First-principles data

[PBEsol] silicon(IV) oxide (SiO2) (P1, No. 1), biaxially strained by -2% in the (001) plane: average volume per atom = 17 Å3/atom; vs measured: unstrained SiO2 (P1): volume = 14.74 Å³/atom (diffraction)
[r2SCAN+rVV10] ditantalum pentoxide (Ta2O5) (P2_1/m, No. 11) (remark: doubtful: it relaxed to a cell whose proportions differ from the given one's by over 8%): average volume per atom = 11 Å3/atom; vs measured: Ta2O5 (Pmmm): volume = 12.73 Å³/atom (diffraction)
[PBE+D3(BJ)] InAlO2 (I4mm), at 8 GPa: average volume per atom = 14 Å3/atom
[SevenNet-0 (machine-learned potential)] bcc elemental lithium: average volume per atom = 20 Å3/atom; vs measured: volume = 21.61 Å³/atom (293 K, diffraction)
[r2SCAN] K2TiF6 (P-3m1): average volume per atom = 14 Å3/atom; vs measured: volume = 14.63 Å³/atom (diffraction)
[CHGNet 0.3.0 (machine-learned potential)] GeSi7 (R3m, No. 160), biaxially strained by +1% in the (0001) plane: average volume per atom = 21 Å3/atom
[r2SCAN] Ta3Nb4VN8 (Cm), +2.4% biaxial strain in the (001) plane: average volume per atom = 11 Å3/atom
[LDA] CuInSn (Cm): average volume per atom = 20 Å3/atom
[PET-MAD-S 1.6+D3(BJ) (machine-learned potential)] double perovskite MoZnBa2O6, 8 GPa: average volume per atom = 13 Å3/atom
[PBEsol] Co4Pd3Ni (Amm2), -3% biaxial strain in the (001) plane: average volume per atom = 12 Å3/atom
[PET-OMat-S (machine-learned potential)] Zn4SnSe5 (I4/mmm): average volume per atom = 21 Å3/atom
[MACE-MPA-0 (machine-learned potential)] CuSiSb2 (P4/mmm): average volume per atom = 21 Å3/atom
[LDA] Cu4YLi (F-43m, No. 216), [110] axis strained uniaxially by -2.25%: average volume per atom = 14 Å3/atom
[PBEsol] Nb2Ta2CN3 (I4/mmm, No. 139), 2.5 GPa: average volume per atom = 11 Å3/atom
[PET-OMAD-S (machine-learned potential)] TaSrP2Cl (Ima2, No. 46): average volume per atom = 23 Å3/atom
[PBEsol] Co4Ni4CN (P4/mmm, No. 123): average volume per atom = 10 Å3/atom
[SevenNet-0+D3(BJ) (machine-learned potential)] PbCsBr2Cl (P4/mmm, No. 123), biaxially strained by -0.8% in the (100) plane: average volume per atom = 39 Å3/atom
[LDA] ZrSnSe4 (P-3m1, No. 164): average volume per atom = 24 Å3/atom
[MACE-MPA-0 (machine-learned potential)] Li4SbTaO6 (C2, No. 5): average volume per atom = 11 Å3/atom
[PET-MAD-S 1.6 (machine-learned potential)] La2Zr2O7 (Fd-3m), +1.5% uniaxial strain along [001]: average volume per atom = 14 Å3/atom; vs measured: unstrained La2Zr2O7 (Fd-3m): volume = 14.35 Å³/atom (diffraction)
[SevenNet-0 (machine-learned potential)] AlIn5Sb6 (Cm, No. 8): average volume per atom = 35 Å3/atom
[MACE-MPA-0 (machine-learned potential)] LuTaO4 (Pc): average volume per atom = 12 Å3/atom; vs measured: LuTaO4 (P2/c): volume = 11.92 Å³/atom (diffraction)
[CHGNet 0.3.0 (machine-learned potential)] Ba2LaAg5S6 (C2/m), +2.4% biaxial strain in the (001) plane: average volume per atom = 25 Å3/atom; vs measured: unstrained Ba2LaAg5S6 (C2/m): volume = 23.47 Å³/atom (diffraction)
[PBE] PtMg2 (Fm-3m): average volume per atom = 21 Å3/atom